formula; symmetry; case; method; remark; result; experiment
MgO3Zn2; #36; -; DFT-PBE; doubtful; hole mass (harmonic mean over directions) 0.761 m_e; -
InN2Sc; #227; -; DFT-PBEsol; -; volume 11.9 Å³ per atom; -
Ag2CuSn; #11; -; DFT (LDA); doubtful: the k-mesh, or the interpolation on it, may be too coarse; density of states within about 0.2 eV of the Fermi level 0.260 states/eV per atom; -
CrKSe2; #166; -; DFT-r2SCAN; -; largest spin moment on one atom 3.212 μB; -
Mo2NbReS8; #44; -1.5% biaxial strain in the (010) plane; PET-MAD-S 1.6+D3(BJ) (machine-learned potential); -; volume 17.6 Å³ per atom; -
LiNb2O5; #62; -; CHGNet 0.3.0 (machine-learned potential); without LO-TO splitting; highest zone-center phonon 636 cm⁻¹; -
BInP2; #115; -; DFT (LDA); -; bulk modulus 105 GPa; -
GaInSSe; -; 2D slab, +4.8% uniaxial strain in its plane, at right angles to a shortest lattice vector; MACE-MPA-0 (machine-learned potential); -; "energy relative to the unstrained cell 11.73 meV/atom; uniaxial stress, positive in tension 2.348 N/m"; -
CO4Si; #216; -; DFT (LDA); doubtful; hole mass (harmonic mean over directions) 1.362 m_e; -
ClCuGaP; #24; -0.5% biaxial strain in the (001) plane; DFT-PBEsol; -; calculated smallest direct gap 0.911 eV; -
4H-Ge; P63/mmc; +0.75% biaxial strain in the (0001) plane; DFT (LDA); -; "energy relative to the unstrained cell 1.341 meV/atom; mean in-plane stress, positive in tension 1.253 GPa"; -
Co3Fe; #221; -; DFT-PBE; -; lowest optical phonon at the zone centre (negative if imaginary) 190.0 cm⁻¹; -
wurtzite OZn; #186; -1.5% uniaxial strain along [11-20]; DFT-PBEsol; -; lowest optical phonon at the zone centre (negative if imaginary) 86.22 cm⁻¹; -
SbTi; #225; -; DFT-r2SCAN; -; volume 21.8 Å³ per atom; SbTi (P63/mmc): volume 22.91 Å³/atom (diffraction)
LaYO3; P3m1; +1% biaxial strain in the (0001) plane; DFT-PBEsol; -; volume 14.7 Å³ per atom; -
Cd4S3Se; P3m1; -; HSE06@PBE; -; calculated band gap 1.64 eV; -
Cu2PbO2; C2/c; -0.75% biaxial strain in the (001) plane; DFT-PBE; doubtful; hole mass (harmonic mean over directions) 1.524 m_e; -
CdSSeZn; #156; +3.6% uniaxial strain along [0001], other dimensions held; LAK; -; electron effective mass 0.16 electron masses; -
EuGeSb2; #156; -; DFT-PBEsol; -; formation energy -0.04 eV per atom; -
HgSb3; #139; -; DFT-r2SCAN; doubtful; density of states within about 0.2 eV of the Fermi level 0.512 states/eV per atom; -
Cr6Ge6Zr; #191; -; DFT-PBE; -; formation energy -0.19 eV per atom; -
O2Ti-II; #60; -; DFT-PBE; -; calculated band gap 2.58 eV; O2Ti (Pbcn): band gap 3.18 eV (powder, nanostructure, valence-loss EELS and UV-VIS diffuse reflectance)
B1 InN; -; on the lattice of ScN; PET-MAD-S 1.6 (machine-learned potential); -; "longitudinal speed of sound in a polycrystal 7.460 km/s; transverse speed of sound in a polycrystal 4.007 km/s; elastic Debye temperature 594.9 K"; unstrained InN (P63mc): Debye temperature 660 K (298 K)
HfS6SnZr; #156; -; DFT-PBE; -; formation energy -0.86 eV per atom; -
Li4Br3Cl; Pm-3m; +1.12% shear strain between [001] and [110]; PET-OMat-S+D3(BJ) (machine-learned potential); -; "energy relative to the unstrained cell 0.157 meV/atom; shear stress 0.249 GPa"; -
GaIn3P4; #115; -0.8% biaxial strain in the (001) plane; PBE+D3; -; volume 24.3 Å³ per atom; -
AsGa6N3P2; #157; -; DFT (LDA); -; formation energy -0.28 eV per atom; -
Ba2HfO4; #139; -; DFT-PBE; -; volume 17.1 Å³ per atom; -
HfO8Ti3; #12; +1.6% uniaxial strain along [001], other dimensions held; DFT-PBE; -; "mean distance to the nearest neighbour 1.978 Å; shortest distance from Ti to its first shell of neighbours 1.955 Å; longest distance from Ti to its first shell of neighbours 2.067 Å"; -
zinc-blende AsGa; #216; -1.6% biaxial strain in the (001) plane; DFT-PBE; without LO-TO splitting; highest zone-center phonon 259 cm⁻¹; unstrained AsGa (F-43m): highest zone-centre phonon 269.1 cm⁻¹ (polycrystal, 295 K, micro-Raman)
O6Pb2SnTi; #123; -; revPBE; doubtful: it includes the strain energy of another functional's geometry; formation energy -1.62 eV per atom; -
GeSi3O8; P312; P312 order with 38% unlike pairs; MACE-MPA-0 (machine-learned potential); -; energy relative to the P3 order -0.589 meV/atom; -